Simulation summary

* CuBiSF2 (Cmcm): HSEsol calculated Eg (direct) 3.291 eV, orientationally averaged effective hole mass (harmonic average) 0.711 m0
* tetragonal Ag₄TeO₅ (I4/m, No. 87): PET-OMAD-S (machine-learned potential) atomic volume 14 Å³ per atom
* hexagonal Y₃Ir₂NiAl₃ (P-62m, No. 189), (10-10)-oriented surface, 17.9 Å thick film: r2SCAN work function 3.1 eV
* CsGaH4 (Pnma), Sn substituting for Ga, 25% Sn: r2SCAN calculated widest gap in the density of states around EF 1.070 eV, calculated occupied-unoccupied gap 0.000 eV
* hexagonal CePd₂Al₃ (P6/mmm, No. 191): LDA N(E) within ~0.4 eV of EF 1.695 states/eV per atom, near-EF spin polarization 27.52 %, largest single-site spin moment (m_max) 0.321 Bohr magnetons; vs measured: ordered moment 0.38 μB (for Ce, neutron diffraction)
* rhombohedral Y₄TeSe₂ (R-3m, No. 166), neutral vacant yttrium site (6-fold site), relative to the pure elements, supercell of 28 atoms: rev-vdW-DF2 (remark: doubtful: it includes the strain energy of another functional's geometry) E_f 1.1 eV
* monoclinic ordered Sn₀.₂₅Ge₀.₇₅Te (Pm, No. 6), aluminum-for-germanium substitution (site 2 of 3), substitution level 1/12: rVV10 energy of substitution 0.1 eV
* Mg4NiCu2 (R-3m): r2SCAN a 4.357 Å, c 21.16 Å
* beta-Ti₃Au, molybdenum-for-titanium substitution, substitution level 1/24: r2SCAN energy of substitution 0.3 eV
* Ti3Ta2NbRu6 (I4mm): optPBE-vdW N(E) within ~0.4 eV of EF 1.152 states/eV per atom
* InAl4Te7 (Pmn21), Pb substituting for Al (site 2 of 2), 1 in 16: HSE06 (remark: doubtful: it includes the strain energy of another functional's geometry) energy of substitution 0.2 eV
* tetragonal InGa₆As₇ (I-4m2, No. 119), neutral antisite indium on the arsenic sublattice (site 1 of 4), relative to the pure elements, supercell of 28 atoms: PBEsol E_f 2.3 eV
* triclinic RuSi₄P₄ (P1, No. 1), tellurium-for-phosphorus substitution (site 4 of 4), substitution level 1/24: PET-MAD-S 1.6 (machine-learned potential) energy of substitution 1.8 eV
* tetragonal Hf₃Ru₂Ir (P4/mmm, No. 123), (101)-oriented surface, 9.2 Å thick film: rev-vdW-DF2 work function 3.8 eV
* Ti3Ir2Zn3 (P-62m): r2SCAN a 6.995 Å, c 2.952 Å, ρ_calc 9.615 g/cm³, average nearest-neighbor distance 2.623 Å, shortest interatomic distance 2.573 Å
* Ta6Co12AsP11 (P31m): HSE06 N(E) within ~0.4 eV of EF 0.363 states/eV per atom